Calculated properties

CoZnAsBr (R3m), (11-20) face, 5.3 Å film by DFT-LDA -> workfunction 4.8 eV
Ni3Sn2Sb2 (C2/m), (001) face, 10.4 Å film by DFT (PBE) -> workfunction 4.4 eV
Sr2Pt2Cd (Immm), (100) face, 9.1 Å film by DFT (PBEsol) -> workfunction 3.1 eV
RuPdNiSi6 (I4mm), (100) face, 7.8 Å film by DFT (PBEsol) -> workfunction 5.0 eV
WVSe4, isolated sheet by r2SCAN meta-GGA -> workfunction 5.5 eV
hexagonal Laves phase Be2V, (10-10) face, 11.3 Å film by DFT (PBE) -> workfunction 3.8 eV
face-centered cubic silver, (111) face, 16.4 Å film by DFT (PBEsol) -> workfunction 4.5 eV [observed: work function 4.6 eV (fcc, (111) face, 300 K, UPS secondary electron cutoff)]
SnPbSi4Ge6 (Cm), (010) face, 18.3 Å film by r2SCAN meta-GGA -> workfunction 4.8 eV
Ta2NbC3 (P-3m1), (10-10) surface, 10.9 Å film by DFT-LDA -> workfunction 4.5 eV
LiIr3 (Imm2), (100) face, 6.7 Å film by DFT (PBEsol) -> workfunction 4.5 eV
α-WB (I41/amd), (110) surface, 4.4 Å film by r2SCAN meta-GGA -> workfunction 4.6 eV
TaNbC (P3m1), (11-20) face, 6.2 Å film by DFT-LDA -> workfunction 3.3 eV
RuZnB4 (Pmm2), (110) surface, 9.8 Å film by DFT (PBEsol) -> workfunction 4.4 eV
VPtNi (C2/c), (001) face, 4.3 Å film by AM05 -> workfunction 4.9 eV
tantalum disulfide, isolated sheet by DFT (PBEsol) -> workfunction 6.0 eV
RuNiSi4 (P4/mmm), (101) face, 15.9 Å film by DFT (PBEsol) -> workfunction 5.1 eV
CoIrSi4 (P4/mmm), (101) face, 6.4 Å film by DFT (PBE) -> workfunction 5.0 eV
TiSSe (P6_3mc), isolated sheet, 3 layers by vdW-DF2 -> workfunction 5.6 eV
ordered CoGe0.5Si0.5 (P2_1), (100) face, 8.9 Å film by rSCAN -> workfunction 4.6 eV
HfPtSi2 (Pmn21), (100) surface, 8.2 Å film by revPBE -> workfunction 4.0 eV
FeB-type TiSi (Pnma), (010) surface, 5.4 Å film by DFT (PBEsol) -> workfunction 4.2 eV
ZrPt, (001)-oriented film, about 8 Å thick, with Al for the outermost Pt by DFT (PBE) -> workfunction 4.2 eV
Re3Co (P6_3/mmc), (10-10) face, 9.2 Å film by DFT (PBE) -> workfunction 4.7 eV
TiAl4 (C2/m), (100) face, 10.9 Å film by DFT (PBEsol) -> workfunction 4.4 eV